Sc4SnO8 (space group No. 12) | PBEsol | lowest optical phonon at the zone centre (negative if imaginary) 96.22 cm⁻¹ | mean electronic relative permittivity 4.383 | long-wavelength refractive index (mean over directions) 2.094
Y2AgAuS4 (space group No. 6) | HSE06 (remark: doubtful: the cell and its end members may not have kept one structure) | energy of mixing from YAgS2 and YAuS2 in the P2/m structure 2.393 meV/atom
MgScCu4 (space group No. 216), with the lattice vectors of MgYCu4 | PBEsol | resistivity at 300 K 16 μΩ cm
NaAg3TiSe4 (space group No. 215) | PBEsol | elastic constant C44 4.53 GPa | Poisson's ratio (Hill average) 0.402 | longitudinal speed of sound in a polycrystal 3.032 km/s | elastic Debye temperature 139.8 K
dicopper oxide (space group No. 227) | PBEsol | volume 24 Å³ per atom [experiment: Cu2O (Pn-3m): volume 12.96 Å³/atom (diffraction)]
Ti2Ta3 (space group R-3m) | PBEsol | density of states within about 0.2 eV of the Fermi level 1.691 states/eV per atom | shear modulus (Hill average) 44.47 GPa | Young's modulus (Hill average) 122.7 GPa | elastic constant C11 238.5 GPa | elastic constant C12 140.3 GPa | elastic constant C13 133.3 GPa
Ga3SbTe2 (space group No. 164) | PBEsol | bulk modulus 60 GPa
Zr4AsC2S (space group No. 187) | mBEEF | density of states within about 0.2 eV of the Fermi level 0.383 states/eV per atom
SrCd2Ag3 (space group No. 191) | WC | density of states within about 0.2 eV of the Fermi level 0.318 states/eV per atom
ordered CdS0.2Se0.2Te0.6 (space group No. 160), +0.8% strain applied along the [0001] axis | PET-OMAD-S (machine-learned potential) | volume 31 Å³ per atom
NiCu2 (space group No. 12) | EAM (force field) | lowest optical phonon at the zone centre (negative if imaginary) 144.8 cm⁻¹
ilmenite-type magnesium metasilicate | PET-OMat-S (machine-learned potential) | mean lattice thermal conductivity at 300 K 20.02 W/(m K) | lattice thermal conductivity across the c axis at 300 K 22.11 W/(m K) | lattice thermal conductivity along the c axis at 300 K 15.82 W/(m K) | mean lattice thermal conductivity at 300 K with a single isotope of each element 20.35 W/(m K) [experiment: MgSiO3 (enstatite, Pbca): thermal conductivity 4.5 W/(m K) (298 K, average of literature measurements, mostly 20-35 C), thermal conductivity 4.34 W/(m K) (293 K)]
tungsten dinitride (space group No. 181) | r2SCAN | energy of formation -0.3 eV per atom
wurtzite boron nitride, -1.2% strain applied along the [1-100] axis | BLYP | volume 6 Å³ per atom [experiment: unstrained BN (F-43m): volume 5.91 Å³/atom (diffraction)]
Li2SiSeS2 (space group No. 9) | HSE06 | mean distance from Se to its 4 nearest neighbours 2.525 Å | mean distance from S to its 4 nearest neighbours 2.325 Å
Ti2PdAl3 (space group R-3m), on the lattice of Zr2PdAl3 | HSE06 | calculated band gap 0.0 eV